{"formula": "ordered CdS0.5Se0.25Te0.25", "sg": "No. 156", "xc": "PBE", "mean atomic volume [Å³/atom]": 29.2}
{"formula": "K2Na2OBr2", "sg": "No. 139", "xc": "SevenNet-l3i5 (machine-learned potential)", "mean atomic volume [Å³/atom]": 29.9}
{"formula": "spinel magnesium gallium oxide", "xc": "GFN1-xTB (tight binding)", "mean atomic volume [Å³/atom]": 11.0}
{"formula": "ordered Ga0.5Al1.5O3", "sg": "No. 148", "case": "R-3 order with 50% unlike pairs", "xc": "PBE", "mean atomic volume [Å³/atom]": 9.1}
{"formula": "Zr4AgCu", "sg": "No. 12", "case": "+1.5% biaxial strain in the (010) plane", "xc": "r2SCAN", "mean atomic volume [Å³/atom]": 20.7}
{"formula": "In2PAs", "sg": "Cm", "xc": "PBE", "mean atomic volume [Å³/atom]": 28.0}
{"formula": "nickel monogermanide (NiGe)", "sg": "No. 198", "xc": "LDA", "mean atomic volume [Å³/atom]": 12.2, "observed": "NiGe (Pnma): volume 13.40 Å³/atom (diffraction)"}
{"formula": "AlOCl", "sg": "Pmmn", "xc": "MACE-MPA-0+D3(BJ) (machine-learned potential)", "mean atomic volume [Å³/atom]": 15.5, "observed": "volume 16.71 Å³/atom (diffraction)"}
{"formula": "La3YO6", "sg": "P3m1", "xc": "SevenNet-0 (machine-learned potential)", "mean atomic volume [Å³/atom]": 15.9}
{"formula": "CuBiS2", "sg": "No. 122", "xc": "PET-MAD-S 1.6+D3(BJ) (machine-learned potential)", "mean atomic volume [Å³/atom]": 23.6, "observed": "CuBiS2 (Pnma): volume 21.85 Å³/atom (diffraction)"}
{"formula": "TaMnB2", "sg": "No. 38", "xc": "MACE-MPA-0 (machine-learned potential)", "remark": "doubtful: it relaxed to a cell whose proportions differ from the given one's by over 8%", "mean atomic volume [Å³/atom]": 9.8}
{"formula": "Zr12MnCoTe4", "sg": "No. 189", "xc": "SevenNet-0 (machine-learned potential)", "mean atomic volume [Å³/atom]": 21.5}
{"formula": "brookite (titanium(IV) oxide)", "case": "+1.5% uniaxial strain along [010]", "xc": "GFN1-xTB (tight binding)", "mean atomic volume [Å³/atom]": 9.7, "observed": "unstrained TiO2 (Pbca): volume 10.72 Å³/atom (diffraction)"}
{"formula": "Ni3In2Bi2", "sg": "No. 12", "case": "+1.5% biaxial strain in the (100) plane", "xc": "optB88-vdW", "mean atomic volume [Å³/atom]": 21.1}
{"formula": "MnFeAl2", "sg": "No. 123", "case": "-1% uniaxial strain along [100]", "xc": "PET-OMat-S (machine-learned potential)", "mean atomic volume [Å³/atom]": 12.3}
{"formula": "cadmium diarsenide (CdAs2)", "sg": "No. 98", "case": "+1% biaxial strain in the (001) plane", "xc": "PBEsol", "mean atomic volume [Å³/atom]": 25.0}
{"formula": "PdBi", "sg": "No. 194", "xc": "vdW-DF-C09", "mean atomic volume [Å³/atom]": 22.6, "observed": "volume 22.04 Å³/atom (diffraction)"}
{"formula": "Bi2TiAlO6", "sg": "No. 225", "case": "at 9 GPa", "xc": "PBEsol", "mean atomic volume [Å³/atom]": 10.9}
{"formula": "Pd3PtGe2Si2", "sg": "No. 6", "xc": "PBEsol", "mean atomic volume [Å³/atom]": 15.3}
{"formula": "HfPtS4", "sg": "No. 10", "case": "-0.8% uniaxial strain along [001]", "xc": "PBE+D3(BJ)", "mean atomic volume [Å³/atom]": 19.7}
{"formula": "ordered PbZr0.5Hf0.5O3", "sg": "No. 225", "xc": "MACE-MPA-0 (machine-learned potential)", "mean atomic volume [Å³/atom]": 14.6}
{"formula": "beta-bismuth orthoarsenate", "xc": "PET-MAD-S 1.6+D3(BJ) (machine-learned potential)", "mean atomic volume [Å³/atom]": 12.5, "observed": "volume 12.58 Å³/atom (diffraction)"}
{"formula": "InGa2N2Sb", "sg": "No. 44", "case": "+1% biaxial strain in the (001) plane", "xc": "PBEsol", "mean atomic volume [Å³/atom]": 17.2}
{"formula": "Cd2MgSSe2", "sg": "No. 119", "xc": "r2SCAN", "mean atomic volume [Å³/atom]": 26.8}